Calculated properties

MgMn2Se4 (Fd-3m), no spin | LDA | volume 19.0 Å³ per atom
W2Ti2Si3Ge (Pmm2) | MS2 | volume 14.6 Å³ per atom
AgAuSn (I4/mmm), +1.5% uniaxial strain along [110] | MACE-MPA-0 (machine-learned potential) | volume 21.3 Å³ per atom
Be3CdO4 (Amm2) | PBE | volume 9.7 Å³ per atom
Zn4SnSeTe4 (P4mm) | LDA | volume 25.2 Å³ per atom
ZrSiCSn (P3m1) | PBE (remark: doubtful: the cell's symmetry or starting geometry may have kept it from a lower structure) | volume 19.3 Å³ per atom
rock-salt zinc monoxide | PBEsol+D3 | volume 9.4 Å³ per atom; vs measured: ZnO (P63mc): volume = 11.80 Å³/atom (diffraction)
Pt3NiSi4 (Pm), +1% biaxial strain in the (001) plane | PBE | volume 14.7 Å³ per atom
InGeSbTe4 (I-4m2) | PBEsol | volume 30.1 Å³ per atom
ZnSnO3 (Cm) | rigid-ion Morse (force field) (remark: doubtful: it relaxed to a cell whose proportions differ from the given one's by over 8%) | volume 12.2 Å³ per atom
PbFCl-type zirconium oxide sulfide, -1.2% biaxial strain in the (110) plane | MACE-MPA-0 (machine-learned potential) | volume 13.7 Å³ per atom; vs measured: unstrained ZrOS (P213): volume = 15.40 Å³/atom (diffraction)
GaAlN2 (Cm), +1% biaxial strain in the (001) plane | SevenNet-l3i5+D3(BJ) (machine-learned potential) | volume 11.1 Å³ per atom
La2CoAlO6 (P4/mmm) | PET-OMat-S (machine-learned potential) | volume 11.1 Å³ per atom
Ruddlesden-Popper Sr2MoO4 | r2SCAN | volume 14.1 Å³ per atom
GeSSe (P3m1), +2% uniaxial strain along [11-20] | LDA | volume 20.1 Å³ per atom
iron dichloride (P4_2/mnm), -2.4% biaxial strain in the (001) plane | PBE (remark: not the ground state) | volume 20.5 Å³ per atom; vs measured: unstrained FeCl2 (R-3m): volume = 21.91 Å³/atom (diffraction)
InPS4 (I-4), -1.5% biaxial strain in the (100) plane | MACE-MPA-0 (machine-learned potential) | volume 25.0 Å³ per atom; vs measured: unstrained InPS4 (I-4): volume = 23.87 Å³/atom (diffraction)
titanium(IV) oxide (P4_2/nmc) | rigid-ion Morse (force field) (remark: doubtful: it relaxed to a cell whose proportions differ from the given one's by over 8%) | volume 11.5 Å³ per atom; vs measured: TiO2 (P42/mnm): volume = 10.38 Å³/atom (diffraction)
CoNiSi4 (Imma) | PBE | volume 13.0 Å³ per atom
Sr2LuIn (Fm-3m) | PBE | volume 35.9 Å³ per atom
TiTaRuPt (Pmmm) | PBEsol | volume 15.2 Å³ per atom
B6P (R-3m) | LDA | volume 8.5 Å³ per atom
Mg3Cd2Zn3O8 (P3m1), +3% uniaxial strain along [1-100] | MACE-MPA-0 (machine-learned potential) | volume 13.5 Å³ per atom
Pb2SnTiO6 (Pmm2) | r2SCAN | volume 13.2 Å³ per atom
PbSi2C2Sn (Imm2), at 3 GPa | r2SCAN | volume 17.5 Å³ per atom
CoNiGeSi (Pm), +2% biaxial strain in the (001) plane | PET-OMat-S (machine-learned potential) | volume 12.9 Å³ per atom
D022 VNi3 (I4/mmm) | LDA | volume 10.4 Å³ per atom; vs measured: volume = 11.31 Å³/atom (diffraction)
Sn2Ge3SiN8 (Pm), +1% biaxial strain in the (001) plane | PBE | volume 13.8 Å³ per atom
hafnium zirconate (Pc), -1.5% biaxial strain in the (001) plane | PET-OMat-S+D3(BJ) (machine-learned potential) | volume 11.5 Å³ per atom
LiFeH4 (Cmmm) | LDA | volume 6.8 Å³ per atom
BaSr2Ge3O9 (P4/mmm), +3% biaxial strain in the (110) plane | PBEsol | volume 11.9 Å³ per atom
Mg5Au (R32) | r2SCAN | volume 19.8 Å³ per atom